DFT results

monoclinic Cu$_2$SiTe$_3$ [Cc, #9], point defect Sb$_\text{Te}$ (site 3 of 3), 1 out of 18; PET-OMat-S (machine-learned potential); ΔE$_{sub}$: 0.8 eV
tetragonal ZrCaP (100) surface [P4/nmm, #129], 14.4 Å thin film; r2SCAN+SOC; electron work function: 3.5 eV
NiPdCaP$_2$, (100) slab, ~8 Å thick; WC; electron work function: 3.7 eV
hexagonal Ir$_3$Ca$_5$O$_{12}$ [P-62m, #189], point defect In$_\text{Ir}$, 1 out of 6; DFT-r2SCAN; mean density of states in a window of roughly ±0.4 eV centred on E$_F$: 0.551 states/eV per atom
rhombohedral zinc germanate, point defect Vac$_\text{Ge}$ (q = 0), 42-site supercell; DFT-r2SCAN; total spin moment m$_s$ of the cell: 2 Bohr magnetons; largest local spin magnetic moment μ$_{spin}$: 0.722 Bohr magnetons
tetragonal copper iron selenide [P-42m, #111], point defect Vac$_\text{Cu}$ (q = 0) (6-fold site), 32-site supercell; DFT-r2SCAN; mean density of states in a window of roughly ±0.4 eV centred on E$_F$: 0.400 states/eV per atom; total spin moment m$_s$ of the cell: 0.000 Bohr magnetons; largest local spin magnetic moment μ$_{spin}$: 3.413 Bohr magnetons
tetragonal NiMo$_4$Ta$_5$ (110) surface [P4/mmm, #123], 4.5 Å thin film; DFT-HSE06; electron work function: 4.5 eV
tetragonal ZnPd$_2$Ta [P4/mmm, #123]; DFT-PBEsol; calculated band gap: 0.0 eV
CaAuCuGe2 [I-4m2], (100) surface, 8.5 Å film; DFT-r2SCAN; surface formation energy: 1.0 J/m2
triclinic Sr$_8$SiGe$_3$O$_{16}$ [P1, #1]; DFT-PBEsol; cell volume per atom: 14 Å3/atom
tetragonal TiZrMg$_2$O$_6$ [P4mm, #99], vanadium substitutional on titanium, 1 out of 4; DFT-r2SCAN; ΔE$_{sub}$: 2.0 eV
monoclinic V$_2$PdTe$_6$ [C2/m, #12], 2D form, 1-layer slab; HSE06+D3(BJ); calculated band gap: 0.0 eV
SnAg$_5$Au$_6$, (010) slab, approximately 9 Å in thickness, {11-20}-oriented in the parent hexagonal frame, copper in place of the outermost silver; HSE12; electron work function: 4.5 eV
CaIrO3-type magnesium metagermanate, point defect Au$_\text{Mg}$, 1 out of 6; DD-RSH-CAM; calculated maximum gap around the Fermi energy: 4.096 eV; calculated energy separation between the highest filled and lowest empty states: 4.096 eV; total spin moment m$_s$ of the cell: 1 Bohr magnetons; largest local spin magnetic moment μ$_{spin}$: 0.585 Bohr magnetons; vs measured: undoped MgGeO3 (Pbca): optical gap = 5.68 eV (polycrystal, 295 K, diffuse reflectance)
monoclinic AlAg$_3$ [C2/c, #15], point defect Au$_\text{Ag}$ (next to 8 Ag and 4 Al), 1 out of 24; DFT-HSE06; mean density of states in a window of roughly ±0.4 eV centred on E$_F$: 0.245 states/eV per atom
indium vanadate-V, point defect Hf$_\text{In}$, 1 out of 4; DFT-r2SCAN (remark: doubtful); ΔE$_{sub}$: -5.5 eV
orthorhombic Cu$_2$K$_4$AsSb [Amm2, #38], point defect As$_\text{Cu}$ (q = 0), 32-site supercell; vdW-DF-C09; calculated maximum gap around the Fermi energy: 0.493 eV; calculated energy separation between the highest filled and lowest empty states: 0.493 eV
tetragonal Al$_2$AuZr$_2$ (100) surface [P4/mbm, #127], 9.8 Å thin film; WC; mean density of states in a window of roughly ±0.2 eV centred on E$_F$: 0.696 states/eV per atom
BaNiSnGe2 [I4mm], Pt substituting for Ni, 1 in 5; DFT-PBEsol; ΔE$_{sub}$: -1.0 eV
rhombohedral IrLiF$_6$ (10-10) surface [R-3, #148], 4.5 Å thin film; DFT-HSE06; net spin moment: 0.2 μ_B/atom
monoclinic AgNaRaSiS$_4$ [C2, #5]; DFT-PBEsol; crystal density: 4.493 g/cm^3; mean nearest-neighbour (NN) spacing: 2.411 Å; average distance d$_{avg}$ from Ag to the 2 nearest atoms: 2.540 Å; average distance d$_{avg}$ from Na to the 2 nearest atoms: 2.752 Å
FeIr2 [P-3m1], (11-20) surface, 5.3 Å film; DFT-r2SCAN; electron work function: 4.6 eV
Sc4SeS3 [Cmmm], Br substituting for S (site 1 of 2), 1 in 12; DFT-r2SCAN; mean density of states in a window of roughly ±0.4 eV centred on E$_F$: 0.532 states/eV per atom
orthorhombic magnesium heptaboride [Imma, #74], point defect Y$_\text{Mg}$ (12-fold site), 1 out of 4; DFT-HSE06 (remark: doubtful: it includes the strain energy of another functional's geometry); ΔE$_{sub}$: 1.2 eV